Compound & Space group & Case & measured & Functional & Remark & Computed Eg [eV] \\
\hline
CaMgC2N4 & C2/m & (010) surface, 8.6 Å film & - & HSE06@PBE & - & 4.1 \\
CdIn₄As₄Se & R3m & - & - & PBE & - & 0.0 \\
Pd2PtCo3O6 & C2/m & (100) surface, 12.7 Å film & - & LDA & - & 0.0 \\
La2Mg5Cd3 & C222 & - & - & PBEsol & - & 0.0 \\
CoPtNi & Imm2 & (010)-oriented surface, 5.4 Å thick & - & PBEsol & - & 0.0 \\
CsGaS₂-mC16 & - & (001)-oriented surface, 11.0 Å thick & - & HSE06@PBE & - & 3.8 \\
Zr₂IrAuSn₂ & R3m & (112̄0)-oriented surface, 4.5 Å thick & - & LDA & doubtful: the gap is so narrow that the bands may be crossed or inverted & 0.1 \\
InGaAlSb₃ & Imm2 & (100)-oriented surface, 6.7 Å thick & - & PBEsol+D3 & - & 0.0 \\
Al₂GeSiO₇ & Cm & (010)-oriented surface, 11.8 Å thick & - & HSE06@PBE & - & 4.8 \\
ZnTa₂O₆ & C2 & (001)-oriented surface, 17.5 Å thick & bulk ZnTa2O6 (Pbcn): band gap 4.36 eV & HSE06@PBE & - & 5.6 \\
A-type Y2O3 & P-3m1 & (0001) surface, 17.4 Å film & bulk Y2O3 (Ia-3): band gap 5.6 eV (approximate value) & LDA (VWN) & - & 4.1 \\
Zr2SnPtS8 & C2/m & - & - & PBE0@PBE & - & 2.1 \\
Ni₂Cu₃ & R3̄m & - & - & RPBE & - & 0.0 \\
Ti₂IrCo₂Al & Amm2 & (010)-oriented surface, 5.6 Å thick & - & PBEsol & - & 0.0 \\
ordered Ta₀.₅Nb₀.₅Bi & Imm2 & (010)-oriented surface, 5.8 Å thick & - & WC & - & 0.0 \\
Si₃N₄ & - & (0001) film, around 7 Å in thickness & - & HSE06@PBE & - & 3.3 \\
AlSb & - & (110)-oriented surface, 13.2 Å thick & bulk AlSb (F-43m): band gap 1.68 eV (27 K) & HSE06 & - & 1.3 \\
PtCrSb₂ & P3̄m1 & (101̄0)-oriented surface, 10.7 Å thick & - & PBE & - & 0.0 \\
CrFeSeTe & P3m1 & - & - & vdW-DF-cx & - & 0.0 \\
ordered Ba₀.₇₅Ca₀.₂₅TiO₃ & Im3̄m & - & - & PBE0 & - & 3.9 \\
ordered In₀.₂₅Ga₀.₂₅Al₀.₅N & Pm & - & - & GW (G₀W₀@PBE) & - & 2.6 \\
Ba4Pd8P3NSb4 & I4mm & - & - & PBE & - & 0.0 \\
LiOH & P4/nmm & - & - & PBE+D3(BJ) & - & 4.4 \\
rock-salt PbS & - & (001)-oriented surface, 14.9 Å thick & bulk PbS (Fm-3m): band gap 0.4 eV (298 K) & HSE06 & - & 1.4 \\